According to PBEsol, ScAlAs2S8 (P-4) has an average electron effective mass of 0.64 m_0.

According to HISS, a (110) film of MgTaPt2 (about 12 Å thick, with In for the outermost Mg) (remark: doubtful) has a density of states N(E) averaged over approximately EF ± 0.2 eV of 0.369 states/eV per atom.

In experiments on undoped SrTiO3 (I4/mcm), the band gap is 3.2 eV (single crystal, 4.2 K, spectroscopic ellipsometry). At the r2SCAN level, Cl_{O} (4-fold site) in tetragonal SrTiO₃ (1 out of 24) shows a computed widest DOS gap near the Fermi level EF of 2.413 eV and a computed E_LUMO − E_HOMO of 0.000 eV.

According to MACE-MPA-0 (machine-learned potential), FeCo₅(101) (P4/mmm, No. 123) (slab thickness = 14.3 Å) has a surface energy per unit area of 2.44 J m-2.

At the LDA level, Pb2Sn2SeTe3 (C2/m) (remark: doubtful: the gap is so narrow that the bands may be inverted) shows an average electron effective mass of 0.10 m_0.

According to r²SCAN+D4, Te_{Br} in K₃F₂Br (Immm, No. 71) (1 out of 5) has a total spin magnetic moment of the cell of 1 μB and a maximum spin magnetic moment on a single atom of 0.746 μB.

According to r2SCAN, the (11-20) surface of Ti2GaC (R-3m) (4.6 Å film) has a ⟨dNN⟩ of 2.212 Å, a separation of the film's two opposite outermost atomic planes of 2.952 Å and a shortest interatomic distance of 2.019 Å.

At the PET-MAD-S 1.6 (machine-learned potential) level, La2AsSe (P4/mmm) (remark: without LO-TO splitting) shows a highest-frequency Γ mode without LO–TO splitting of 159 cm-1.

According to r²SCAN+D4, the (101) surface of Sr3Al2O6 (I4/mmm) (7.4 Å film) has a surface energy per unit area of 1.15 J m-2.

According to HSE06, RbNbAsO₅Cl (P4/nmm, No. 129) has an E_f of -2.03 eV atom⁻¹.

At the HSE06 level, W_{Nb} (6-fold site) in Nb₂V₂C₃ (R3m, No. 160) (1 out of 8) shows a ΔE_sub of 1.27 eV.

According to HSE12s, MnRh₆Al₅(010) (Cmmm, No. 65) (slab thickness = 12.6 Å) has a computed band-gap energy of 0.00 eV.

Experimentally, LiH4PCO3 (P21/c) has a volume of 9.95 Å³/atom (85 K, diffraction). According to rVV10, LiH₄PCO₃ (P2₁/c, No. 14) has an average volume per atom of 9.9 Å³/atom.

At the SG4 level, a (010)-oriented slab of Y₇Pd₂S₂ (about 15 Å thick, orientation given in the ordered crystal's axes, with bismuth in place of the outermost yttrium) shows a density of states N(E) averaged over approximately EF ± 0.2 eV of 1.016 states/eV per atom.

According to HSE06, Ca4SnGeTe6 (C2/m) has a polycrystalline shear modulus in the Voigt-Reuss-Hill approximation of 26.02 GPa, an E_Hill of 64.64 GPa, a Voigt-Reuss-Hill Poisson ratio ν_VRH of 0.242, a vL (polycrystal) of 3.956 km/s, a transverse sound velocity vt of the polycrystalline aggregate of 2.308 km/s and a Debye temperature from elastic constants of 240.9 K.

At the PBEsol level, HfZrBi(100) (Pnma, No. 62) (slab thickness = 11.2 Å) shows a surface energy per unit area of 1.78 J m-2.